DFT results

## ZrPtSSe3 [Pm], point defect Pt_Zr^×, 24-atom supercell
r2SCAN0 results
theoretical width of the largest electronic gap close to EF: 1.631 eV
theoretical energy separation between the highest filled and lowest empty states: 1.631 eV

## Ba2BiTaO6 [C2/m], point defect Ge_Ta, 1 out of 4
HSE06 results
theoretical width of the largest electronic gap close to EF: 2.728 eV
theoretical energy separation between the highest filled and lowest empty states: 0.000 eV
maximum atom-resolved spin moment: 0.060 μB
expt.: Ba2BiTaO6 (R-3): band gap 3.2 eV (film, 40 nm, optical absorption)

## Si2N2O [Cmc21], Au substituting for Si, 1 in 16
BLYP results
theoretical width of the largest electronic gap close to EF: 3.654 eV
theoretical energy separation between the highest filled and lowest empty states: 0.413 eV

## rhombohedral graphite (C) [R-3m], S substituting for C, 1 in 50
HSE06 results
theoretical width of the largest electronic gap close to EF: 0.568 eV
theoretical energy separation between the highest filled and lowest empty states: 0.568 eV
expt.: undoped C (phase not stated): band gap 5.47 eV (indirect)

## Rb2As3 [Fmmm], point defect V_Rb^× (8-fold site), 30-atom supercell
HSE06 results
theoretical width of the largest electronic gap close to EF: 0.936 eV
theoretical energy separation between the highest filled and lowest empty states: 0.000 eV

## cubic antiperovskite Ba3SnO, point defect S_O, 1 out of 8
PBE0+SOC results
theoretical width of the largest electronic gap close to EF: 0.605 eV
theoretical energy separation between the highest filled and lowest empty states: 0.605 eV

## CsBe2I5 [C2], neutral Be vacancy, 32-atom cell
HSE06 results
theoretical width of the largest electronic gap close to EF: 2.898 eV
theoretical energy separation between the highest filled and lowest empty states: 1.692 eV

## NaZr2VF11 [C2/m]
HSE06 results
theoretical width of the largest electronic gap close to EF: 5.362 eV
theoretical energy separation between the highest filled and lowest empty states: 3.004 eV
maximum atom-resolved spin moment: 2.432 μB

## Sr2SnO4 (strontium orthostannate) [P42/ncm], point defect Si_O (site 1 of 3), 1 out of 16
WC results
remark: doubtful: the moment doesn't fit the electron count, so bands are partly filled on this k-mesh
theoretical width of the largest electronic gap close to EF: 0.232 eV
theoretical energy separation between the highest filled and lowest empty states: 0.000 eV
expt.: undoped Sr2SnO4 (Cmce): optical gap 4.6 eV (roughly, at an unstated temperature, by optical absorption)

## OsCl4 (osmium tetrachloride) [Cmmm]
r2SCANh results
theoretical width of the largest electronic gap close to EF: 1.868 eV
theoretical energy separation between the highest filled and lowest empty states: 1.868 eV
maximum atom-resolved spin moment: 1.247 μB

## BaCuSi2P3 [P21/m], point defect Pb_Si, 1 out of 8
PBEsol results
theoretical width of the largest electronic gap close to EF: 0.201 eV
theoretical energy separation between the highest filled and lowest empty states: 0.201 eV

## Ba6HfO8 [Fm-3m]
DD-RSH-CAM results
theoretical width of the largest electronic gap close to EF: 5.005 eV
theoretical energy separation between the highest filled and lowest empty states: 5.005 eV

## MgMoN2 [P63/mmc]
HSE06 results
theoretical width of the largest electronic gap close to EF: 1.252 eV
theoretical energy separation between the highest filled and lowest empty states: 1.252 eV

## diamond-cubic Ge [Fd-3m], Ru substituting for Ge, 1 in 54
HSE06 results
theoretical width of the largest electronic gap close to EF: 0.768 eV
theoretical energy separation between the highest filled and lowest empty states: 0.768 eV

## TiS2I2, Hf substituting for Ti in a sheet, 1 in 8
r2SCAN+D3(BJ) results
theoretical width of the largest electronic gap close to EF: 1.053 eV
theoretical energy separation between the highest filled and lowest empty states: 1.053 eV

## Cd4HgZnS6 [P3m1]
PBE0 results
theoretical width of the largest electronic gap close to EF: 2.329 eV
theoretical energy separation between the highest filled and lowest empty states: 2.329 eV

## Cs2Sr2AsSb [P4mm], point defect Sr_Cs^× (14-fold site), 24-atom supercell
HSE06 results
remark: doubtful
theoretical width of the largest electronic gap close to EF: 0.961 eV
total spin moment per cell: 1 μB

## Ge2O3, point defect Se_O in a sheet, 1 out of 18
HSE06 results
theoretical width of the largest electronic gap close to EF: 4.275 eV
theoretical energy separation between the highest filled and lowest empty states: 4.275 eV

## Ga7AlAs8 [R3], point defect In_Ga (site 3 of 3), 1 out of 14
ωB97X results
remark: doubtful: the run may have ended in a false, metastable or unconverged electronic or spin state
theoretical width of the largest electronic gap close to EF: 3.561 eV
theoretical energy separation between the highest filled and lowest empty states: 3.561 eV

## CdZnO2 [Pna21], point defect Ag_Cd, 1 out of 8
MS1 results
theoretical width of the largest electronic gap close to EF: 0.223 eV
theoretical energy separation between the highest filled and lowest empty states: 0.223 eV

## Rb4AuI2Cl [P2/m], point defect F_Cl, 1 out of 4
WC results
theoretical width of the largest electronic gap close to EF: 3.368 eV
theoretical energy separation between the highest filled and lowest empty states: 3.368 eV

## GaAl3PAs3 [Amm2]
HSE06 results
theoretical width of the largest electronic gap close to EF: 2.051 eV
theoretical energy separation between the highest filled and lowest empty states: 2.051 eV

## Ge2SSe3 [Cm]
HSE06+D3(BJ) results
theoretical width of the largest electronic gap close to EF: 2.121 eV
theoretical energy separation between the highest filled and lowest empty states: 2.121 eV

## AgNi2AsO6 [R3], point defect As_i^×, 40-atom supercell
HSE06 results
remark: doubtful: a label or description may not fit the structure that was computed
theoretical width of the largest electronic gap close to EF: 1.841 eV
theoretical energy separation between the highest filled and lowest empty states: 1.841 eV